Simulation summary

According to MACE-MPA-0+D3(BJ) (machine-learned potential), CdBi2O6 (Pmn21) has a volume of 15 Å3/atom. Experiment gives CdBi2O6 (P321) a volume of 13.93 Å³/atom (diffraction).
At the DFT (r2SCAN) level, rhombohedral perovskite cesium germanium iodide shows a volume of 45 Å3/atom. In the lab, CsGeI3 (R3m) shows a volume of 42.79 Å³/atom (293 K, diffraction).
According to DFT (PBE), zinc-blende SiGe has a volume of 22 Å3/atom.
According to PET-MAD-S 1.6 (machine-learned potential), ZrB12 (zirconium dodecaboride) (Fm-3m) has a volume of 8 Å3/atom. Experimentally, it has a volume of 7.81 Å³/atom (140 K, diffraction).
According to PET-OMat-S (machine-learned potential), MnCoAs (P4/nmm) has a volume of 13 Å3/atom.
At the SevenNet-l3i5+D3(BJ) (machine-learned potential) level, M-type yttrium tantalate shows a volume of 12 Å3/atom. As measured, YTaO4 (P2/c) has a volume of 12.22 Å³/atom (diffraction).
At the DFT (PBE) level, ScAlO3 (scandium aluminate) (R3c) shows a volume of 10 Å3/atom. In experiments on ScAlO3 (Pnma), the volume is 9.30 Å³/atom (293 K, diffraction).
According to DFT (LDA), Cu3Ir (Pm-3m) has a volume of 12 Å3/atom.
According to PBE+D3(BJ), Sb4Se3S3 (Pmn21) has a volume of 25 Å3/atom.
At the rev-vdW-DF2 level, Ge2C3 (R3m) shows a volume of 11 Å3/atom.
At the DFT (PBEsol) level, CsH2AsO4 (cesium dihydrogen arsenate) (P21/m) shows a volume of 15 Å3/atom. In experiments on CsH2AsO4 (Fdd2), the volume is 15.72 Å³/atom (diffraction).
According to DFT (LDA), SnHfSiO6 (P2) has a volume of 20 Å3/atom.
At the rev-vdW-DF2 level, SnGeSb4S3Te5 (Pm) shows a volume of 29 Å3/atom.
According to DFT (PBEsol), Ta2AsP (Pc) has a volume of 16 Å3/atom.
At the DFT (PBE) level, Au5CuSn6 (P-3m1) shows a volume of 23 Å3/atom.
At the PBE+D3(BJ) level, Be2I3Br (Cm) shows a volume of 32 Å3/atom.
According to MACE-MPA-0 (machine-learned potential), GaAlO3 (R32) has a volume of 9 Å3/atom.
According to PET-MAD-S 1.6 (machine-learned potential), Ga2SbP (P-4m2) has a volume of 24 Å3/atom.
At the DFT (PBEsol) level, Mg8S6TeSe (Pm) shows a volume of 24 Å3/atom.
At the MACE-MPA-0 (machine-learned potential) level, Ga8PAs7 (Cm) shows a volume of 23 Å3/atom.
According to DFT (PBEsol), MgAgAs-type TiPtGe has a volume of 17 Å3/atom.
At the DFT (PBEsol) level, Si2C3 (C2/m) shows a volume of 10 Å3/atom.
According to DFT (PBEsol), HfTiO4 (hafnium titanate) (Pmc21) has a volume of 18 Å3/atom.
At the PET-MAD-S 1.6 (machine-learned potential) level, MoAlSi (P3212) shows a volume of 14 Å3/atom.
At the PET-OMAD-S+D3(BJ) (machine-learned potential) level, Mg2Sn3O8 (C2/m) shows a volume of 12 Å3/atom.
At the WC level, Co4HfZrSi4 (Cmmm) shows a volume of 13 Å3/atom.
According to PET-OMat-S (machine-learned potential), AlInGaAs3 (Cc) has a volume of 25 Å3/atom.
At the DFT (PBEsol) level, MgSiP2 (Pna21) shows a volume of 21 Å3/atom. As measured, MgSiP2 (I-42d) has a volume of 20.65 Å³/atom (diffraction).
At the DFT (PBEsol) level, SnSiC2 (Cm) shows a volume of 13 Å3/atom.
At the GFN1-xTB (tight binding) level, Si6CGe5 (Cm) shows a volume of 21 Å3/atom.
According to GFN1-xTB (tight binding), AlGaP2 (P-4m2) has a volume of 22 Å3/atom.
According to DFT (PBEsol), NaLiTi2O4 (C2/m) has a volume of 10 Å3/atom.